DFT results

crystal  space group  case  expt.  functional  remark  result
cesium neodymium sulfide CsNdS$_2$  P6$_3$/mmc  +3% biaxial strain in the (0001) plane  -  WC  -  largest local spin magnetic moment μ$_{spin}$ 3.453 μB
intermetallic Ir$_2$CoNi  C2/m  -  -  r2SCAN  -  magnetic moment per atom 0.9 μ_B/atom
PdPtNi2GeSi  P4mm  -  -  PBEsol  -  V/N 13 Å^3/atom
cesium lithium bromide CsLiBr$_2$  P4/mmm  -  -  LDA  doubtful: the cell and its end members may not have kept one structure  enthalpy of mixing ΔH$_{mix}$ from the Fm-3m end members LiBr and CsBr 285.3 meV/atom
Al$_6$GaP$_4$As$_3$  R3m  -  -  HSE06  -  theoretical band gap 1.8 eV
intermetallic WRh  P4/mmm  -  -  PET-OMat-S (machine-learned potential)  -  elastic stiffness constant C$_{44}$ 181.8 GPa; Poisson's ratio (Voigt–Reuss–Hill average) 0.283; polycrystalline longitudinal sound velocity 5.490 km/s; aggregate shear-wave velocity V$_S$ 3.020 km/s; θ$_D$ from elastic constants 406.8 K
NaAlSe2  R3m  -  -  r2SCAN  -  hole effective mass (harmonic mean over directions) 0.578 mₑ
CrP  Cmcm  -  CrP (Pnma): formation enthalpy -124 kJ/mol (give or take 0.044, at 298 K, by chemical transport)  HSE06  -  enthalpy of formation 0.2 eV/atom
intermetallic PtCu$_5$  P-62m  -  -  v2-sregTM  -  density of states within about 0.2 eV of the Fermi energy 0.358 states/eV per atom
lead telluride PbTe  P6$_3$/mmc  +2.4% biaxial strain in the (11-20) plane  unstrained PbTe (Fm-3m): volume 33.61 Å³/atom (298 K, diffraction)  TM  -  V/N 35 Å^3/atom
potassium rhodium selenide KRhSe$_2$  R3m  -1.5% biaxial strain in the (0001) plane  -  HSE06  -  lowest q = 0 optical phonon frequency ν$_{opt}$ (minus sign if imaginary) 98.54 cm-1
Mg2CdZnSe4  P-4m2  +2% biaxial strain in the (110) plane  -  MACE-MPA-0 (machine-learned potential)  -  strain energy E$_s$ 3.047 meV/atom; mean in-plane normal stress in the tension-positive convention 0.881 GPa